compound & space group & system & measured & functional & remark & average volume per atom [Å³ per atom] \\
\hline
ZrSnPt$_{3}$Se$_{10}$ & #156 & pressurized to 1.5 GPa & - & rVV10 & - & 22.9 \\
Hg$_{3}$Cd$_{3}$SeTe$_{5}$ & #156 & - & - & vdW-DF2 & - & 39.2 \\
InAl3Sb4 & P-43m & - & - & MACE-MPA-0 (machine-learned potential) & - & 31.3 \\
TaVCu$_{6}$Zn$_{4}$ & #139 & pressurized to 20 GPa & - & MACE-MPA-0 (machine-learned potential) & - & 11.8 \\
Ba2LaNbO6 & I4/m & - & Ba2LaNbO6 (C2/m): volume 16.10 Å³/atom (diffraction) & hybrid DFT (HSE06) & - & 16.0 \\
TaVIr$_{2}$O$_{8}$ & #71 & - & - & DFT (r2SCAN) & - & 10.8 \\
MgCdZnO3 & P3m1 & at 10 GPa & - & PET-MAD-S 1.6 (machine-learned potential) & - & 12.3 \\
SrCuP & #194 & - & - & DFT (PBEsol) & - & 20.1 \\
HfTiNbSn & #99 & - & - & hybrid DFT (HSE06) & - & 19.5 \\
TaZr$_{2}$Ge$_{6}$ & #21 & - & - & DFT (PBEsol) & - & 16.9 \\
W3Fe & Cmmm & - & - & HISS & - & 15.1 \\
InAlS$_{3}$ & #155 & - & - & PET-OMAD-S (machine-learned potential) & - & 19.5 \\
V$_{3}$N & #182 & - & - & MACE-MPA-0 (machine-learned potential) & - & 11.7 \\
Cs2H2SSe & Pm & - & - & SevenNet-l3i5 (machine-learned potential) & doubtful: it relaxed to a cell whose proportions differ from the given one's by over 8% & 34.2 \\
MgZnO$_{2}$ & #141 & pressurized to 5 GPa & - & DFT (r2SCAN) & - & 9.3 \\
Mg$_{3}$BN$_{3}$ & #123 & - & Mg3BN3 (P63/mmc): volume 12.46 Å³/atom (diffraction) & WC & - & 10.7 \\
SrAu$_{4}$P$_{2}$ & #166 & - & - & HISS & - & 19.8 \\
TaMoPd10 & C2/m & - & - & DFT (PBEsol) & - & 14.7 \\
In$_{5}$Sb$_{3}$Se$_{3}$ & #25 & - & - & DFT (LDA) & - & 32.2 \\
MnPd$_{2}$Pt & #123 & - & - & DFT (r2SCAN) & - & 14.9 \\
KTaO3 & Amm2 & - & KTaO3 (Pm-3m): volume 12.69 Å³/atom (298 K, diffraction) & WC & - & 12.7 \\
D022 VNi$_{3}$ & - & (001) biaxial strain, ε = +0.75% & unstrained VNi3 (I4/mmm): volume 11.31 Å³/atom (diffraction) & DFT (r2SCAN) & - & 10.9 \\
baddeleyite-type NbNO & #14 & - & volume 10.65 Å³/atom (diffraction) & DFT (PBEsol) & - & 10.6 \\
Mg$_{2}$SeTe & #156 & pressurized to 3 GPa & - & mBEEF & - & 28.0 \\
Li2Tl2STe3 & C2 & +0.5% biaxial strain in the (001) plane & - & DFT (PBEsol) & - & 30.5 \\
Hf3PtSe8 & P-3m1 & +0.8% biaxial strain in the (0001) plane & - & HSE06+D3(BJ) & - & 23.1 \\
Zr2BTe & R-3m & - & - & PET-OMat-S (machine-learned potential) & - & 19.5 \\
ScAg$_{3}$As$_{2}$O$_{8}$ & #12 & under uniaxial strain of +2% in the [010] direction & - & DFT (r2SCAN) & - & 13.5 \\
Sr$_{2}$CdSb$_{2}$ & #36 & under uniaxial strain of +0.5% in the [001] direction & - & PET-MAD-S 1.6 (machine-learned potential) & - & 33.8 \\
In3Ga3Sb2AsP3 & Cm & - & - & DFT (r2SCAN) & - & 26.0 \\
Cu$_{2}$OSe & #122 & - & - & DFT (PBEsol) & - & 14.7 \\
Ba$_{3}$SrTa$_{2}$O$_{9}$ & #164 & - & Ba3SrTa2O9 (P63/mmc): volume 16.34 Å³/atom (diffraction) & vdW-DF & - & 16.4 \\